Crystal	Symmetry	Case	Theory	Remark	Result	measured
CuAu-type copper indium diselenide	-	biaxial ε∥ = +1%, (001) plane	PBEsol	-	volume 24.3 Å³ per atom	unstrained CuInSe2 (I-42d): volume 24.24 Å³/atom (diffraction)
ordered In0.5Ga0.5O	-	sheet	SevenNet-l3i5 (machine-learned potential)	-	energy of formation -1.19 eV per atom	-
MoTaSeTe3	-	sheet	rev-vdW-DF2	-	theoretical band gap 0.00 eV	-
Fe2PtMn9	P4/mmm	+3% uniaxial strain along [100], other dimensions held	LDA	-	mean distance to the nearest neighbour 2.412 Å; shortest distance from Fe to its first shell of neighbours 2.375 Å; longest distance from Fe to its first shell of neighbours 2.497 Å	-
ordered Ga0.5Al0.5As0.5Sb0.5	R3m, No. 160	-	PBEsol	-	theoretical smallest direct gap 0.384 eV	-
SnSbF	P-6m2, No. 187	2 GPa	r²SCAN+rVV10	-	density of states within about 0.2 eV of the Fermi level 0.421 states/eV per atom; mean Fermi velocity 7.743 10⁵ m/s	-
Sr2HfSnO6 (strontium hafnium tin oxide)	P4/mcc, No. 124	-	SevenNet-l3i5+D3(BJ) (machine-learned potential)	-	energy of formation -2.93 eV per atom	-
VTi3Si2Ge2	Pmmm, No. 47	4 GPa	PBE	-	density of states within about 0.2 eV of the Fermi level 0.659 states/eV per atom	-
Fe5Co3B4 (iron cobalt boride)	Cm, No. 8	biaxial ε∥ = -1.6%, (010) plane	LDA	-	longest distance from Co to its first shell of neighbours 2.631 Å; strain normal to the (010) plane 1.712 %	-
Zn3WN4 (zinc tungsten nitride)	Pm, No. 6	-	PBEsol	-	density 7.295 g/cm³; mean distance to the nearest neighbour 1.886 Å	-
Th3Si2 (thorium silicide)	P4/mbm, No. 127	-	PBEsol	-	density of states within about 0.2 eV of the Fermi level 0.810 states/eV per atom	-
ordered NiGe0.25Si0.75	R3, No. 146	biaxial ε∥ = -1.5%, (10-10) plane	LDA	-	density of states within about 0.2 eV of the Fermi level 0.351 states/eV per atom	-
NiAs-type barium monoxide	P63/mmc, No. 194	uniaxial strain ∥ [1-100]: -0.8%	PBEsol	-	energy relative to the unstrained cell 0.330 meV/atom; uniaxial stress, positive in tension -0.593 GPa	-
tetragonal perovskite barium titanium oxide	-	uniaxial strain ∥ [001]: -3%	PBE	-	lattice constant a 4.023 Å; lattice constant c 4.101 Å; density 5.835 g/cm³; mean distance to the nearest neighbour 2.103 Å; shortest distance from O to its first shell of neighbours 1.834 Å; longest distance from O to its first shell of neighbours 2.017 Å	unstrained BaTiO3 (P4mm): a = 3.99 Å, density 6.017 g/cm³ (theoretical (fully dense) density)
Cu3AgCl4 (copper silver chloride)	P-43m, No. 215	-	LDA	-	volume 19.5 Å³ per atom	-
Ca2Cd3As3 (calcium cadmium arsenide)	P4mm, No. 99	fixed Ca2In3As3 cell	PBEsol	-	density of states within about 0.2 eV of the Fermi level 0.452 states/eV per atom	-
vacancy-ordered double perovskite cesium hexaiodoplatinate	-	-	LDA	doubtful: the gap is so narrow that the bands may be crossed or inverted	theoretical smallest direct gap 0.139 eV	band gap 1.3 eV (powder, experimental gap)
GeSi2	C2/m, No. 12	uniaxial strain ∥ [100]: -3%	SevenNet-l3i5 (machine-learned potential)	-	energy relative to the unstrained cell 6.425 meV/atom; uniaxial stress, positive in tension -3.141 GPa	-
ordered ZnTe0.25Se0.75	P-43m, No. 215	4 GPa	PBE	without LO-TO splitting	top optical phonon 217 cm⁻¹	-
InAlP2	P3m1	-	HSE06@PBE	-	theoretical smallest direct gap 1.885 eV	In0.5Al0.5P (zincblende random alloy, F-43m): smallest direct gap 2.6 eV (film, low-temperature optical absorption)
Ga5AlAs6	P3m1	-	HSE06@PBE	-	theoretical band gap 1.36 eV	-
BaZrP2O8	P-3m1	-	PBE	doubtful: it includes the strain energy of another functional's geometry	energy of formation -2.86 eV per atom	-
Cd2Na	P63/mmc	at 6 GPa	PBE	-	lattice constant a 4.905 Å; lattice constant c 5.893 Å; density 6.703 g/cm³; mean distance to the nearest neighbour 2.870 Å; mean distance from the Na site to its 11 nearest neighbours 3.049 Å	-
intermetallic ZrCu2Al	Fm-3m, No. 225	fixed ZrCu2Cd cell	PBE	-	mean distance to the nearest neighbour 2.778 Å; mean distance from the Al site to its 8 nearest neighbours 2.778 Å	-